Calculated properties

| formula | space group | system | observed | theory | bulk modulus B [GPa] |
|---|---|---|---|---|---|
| Hf2Zr4CoSn2 | Amm2 | - | - | MACE-MPA-0 (machine-learned potential) | 110 |
| La2FeTe | R-3m | in the unit cell of La2GaTe | - | DFT-PBEsol | 33 |
| LaAuIn5 | P4/mmm | - | - | DFT-PBEsol | 65 |
| InScGe2O7 | C2 | - | - | MACE-MPA-0+D3(BJ) (machine-learned potential) | 138 |
| full-Heusler TiFe2Si | - | in the unit cell of TiFe2Ge | - | PET-OMat-S (machine-learned potential) | 179 |
| Lu6CN2 | C2/m | - | - | DFT-PBEsol | 92 |
| Sr3Fe2O4I2 | I4/mmm | - | - | DFT-r2SCAN | 34 |
| rock salt ZnO | - | - | bulk modulus 202.5 GPa (powder, 300 K, high-pressure X-ray diffraction) | rev-vdW-DF2 | 174 |
| Y2RePt3Si4 | P-4m2 | - | - | DFT-r2SCAN | 175 |
| Ba2IrO4 | P2/m | - | - | DFT-r2SCAN | 80 |
| cubic RbCdCl3 | - | - | - | DFT-PBEsol | 36 |
| ordered Sn2Se2.5S0.5 | C2/m | - | - | MACE-MPA-0 (machine-learned potential) | 25 |
| Zr2Ir3CuSi4 | P-4m2 | - | - | DFT-PBEsol | 202 |
| NbAu | P4/mmm | - | - | DFT-r2SCAN | 192 |
| Mg3PtAu2 | P4/mmm | - | - | DFT-r2SCAN | 104 |
| ZrOs2Sn | Fm-3m | - | - | DFT (LDA) | 247 |
| Rb2CdTiO4 | I-4 | - | - | MACE-MPA-0 (machine-learned potential) | 42 |
| MgTe | I4/m | - | - | DFT-PBEsol | 32 |
| SiO2 | P-3m1 | - | SiO2 (rutile-type (stishovite), P42/mnm): bulk modulus 302 GPa (ultrasonic interferometry) | r²SCAN+D3(BJ) | 100 |
| In2BiSbO8 | Immm | - | - | DFT-r2SCAN | 172 |
| AgLaO2 | R-3m | - | - | DFT-r2SCAN | 100 |
| Sc4C2SbAs | P-6m2 | - | - | PET-MAD-S 1.6 (machine-learned potential) | 94 |
| HfH2S2 | C2/m | - | - | r²SCAN+D3(BJ) | 20 |
| PdSi | Pm-3m | - | - | HISS | 172 |